First-principles data

Formula & Space group & System & Functional & Remark & Result & experimental value \\
\hline
Ba2ZnOsO6 & Fm-3m & - & WC & - & average DOS within approximately ±0.2 eV of the Fermi level 0.482 states/eV per atom; spin polarization ratio near the Fermi energy 87.71 %; maximum atom-resolved spin moment 1.007 μB & - \\
monoclinic HfMoS$_3$ & P2$_1$/m, No. 11 & - & MACE-MPA-0 (machine-learned potential) & - & min. optical phonon freq. at Γ (imag. as negative) 79.19 cm⁻¹ & - \\
WAl2 & Fm-3m & - & EAM (force field) & - & volume per atom 22.0 Å^3/atom & - \\
trigonal VSnS$_4$ & P3m1, No. 156 & - & DFT-LDA & - & net spin moment 0.17 μB per atom & - \\
monoclinic CoAuAs$_4$ & C2/m, No. 12 & - & rev-vdW-DF2 & - & formation energy from the elements 0.14 eV per atom & - \\
monoclinic Ta$_3$W$_2$Ru$_5$ & P2/m, No. 10 & (001) biaxial strain, ε$_∥$ = +2%, ε$_⊥$ = 0 & GGA-PBE & - & avg. NN distance r$_{NN}$ 2.663 Å; smallest first-neighbour distance of ruthenium 2.645 Å; distance from Ru to its farthest first-shell neighbor 3.152 Å & - \\
trigonal ordered WS$_{0.75}$Se$_{1.25}$ & P3m1, No. 156 & P3m1 ordered phase, 25% dissimilar pairs & DFT-LDA & doubtful: it includes the strain energy of another functional's geometry & formation energy from the elements -0.76 eV per atom & - \\
BiSbSe$_3$ & - & sheet & GGA-PBEsol & - & avg. NN distance r$_{NN}$ 2.827 Å; thickness between the outermost atoms 6.965 Å; lattice parameter a 4.052 Å; length of lattice vector b 21.09 Å; avg. 1NN shell distance (Se site) 2.913 Å & - \\
alpha-magnesium antimonide & - & biaxial ε$_∥$ = -1%, (10$\bar{1}$0) plane & PW91 & - & E$_{strain}$ 1.158 meV per atom; average in-plane stress (tensile positive) -0.734 GPa & - \\
orthorhombic ScInGaN$_3$ & Imm2, No. 44 & biaxial ε$_∥$ = -2.4%, (001) plane & PET-OMat-S (machine-learned potential) & - & volume per atom 13.8 Å^3/atom & - \\
orthorhombic W$_2$MoSi$_6$ & C222, No. 21 & biaxial ε$_∥$ = -1%, (001) plane & GGA-PBEsol & without LO-TO splitting & ω$_{max}$(Γ) 427 cm⁻¹ & - \\
tetragonal K$_2$BaGeO$_4$ & I$\bar{4}$, No. 82 & under 3 GPa & HSE06@PBE & - & calculated min. direct gap 4.985 eV & - \\
orthorhombic SbNbO$_4$ & Cmmm, No. 65 & under 8 GPa & GGA-PBEsol & - & lattice parameter a 6.917 Å; length of lattice vector b 6.980 Å; c-axis length 3.151 Å; density 6.084 g cm⁻³; avg. NN distance r$_{NN}$ 2.006 Å; smallest first-neighbour distance of niobium 1.928 Å & SbNbO4 (stibiocolumbite, Pna21) at ambient pressure: density = 5.68 g/cm³ \\
tetragonal Ta$_2$Cr$_2$TiC$_5$ & I4/mmm, No. 139 & - & SevenNet-l3i5 (machine-learned potential) & - & volume per atom 10.1 Å^3/atom & - \\
trigonal ordered Hg$_{0.5}$Zn$_{0.5}$Se & P3m1, No. 156 & biaxial ε$_∥$ = +0.8%, (0001) plane & GGA-PBE & - & E$_{strain}$ 0.704 meV per atom; average in-plane stress (tensile positive) 0.636 GPa & - \\
cubic hafnium silicate & F$\bar{4}$3m, No. 216 & - & HSEsol & - & calculated min. direct gap 6.411 eV & - \\
monoclinic CuGaSSe & Cc, No. 9 & - & GGA-PBEsol & - & formation energy from the elements -0.54 eV per atom & - \\
Mn2BiCl & P3m1 & at 6 GPa & PBEsol+U & - & net spin moment 0.00 μB per atom & - \\
monoclinic ZrO2 & P21/c & +1.5% biaxial strain in the (001) plane & GGA-PBE & - & calculated band gap 3.58 eV & unstrained ZrO2 (P21/c): band gap = 5.5 eV \\
SnZrTe3 & R3m & - & GGA-PBE & - & calculated band gap 0.00 eV & - \\
trigonal ordered GaP$_{0.5}$As$_{0.5}$ & P3m1, No. 156 & biaxial ε$_∥$ = +1.5%, (0001) plane & HSE06@PBE & - & calculated band gap 1.57 eV & unstrained GaP0.5As0.5 (alloy, F-43m): band gap = 2.05 eV \\
HfZrSiGeO8 & Imm2 & - & GGA-PBE & doubtful: it includes the strain energy of another functional's geometry & formation energy from the elements -2.62 eV per atom & - \\
rhombohedral Ta$_4$MoC$_5$ & R$\bar{3}$m, No. 166 & (10$\bar{1}$0) biaxial strain, ε$_∥$ = +1.5%, ε$_⊥$ = 0 & GGA-PBEsol & - & calculated band gap 0.00 eV & - \\
rhombohedral ordered AlP$_{0.5}$As$_{0.5}$ & R3m, No. 160 & uniaxial strain ∥ [0001]: +1% & GFN1-xTB (tight binding) & - & volume per atom 21.6 Å^3/atom & - \\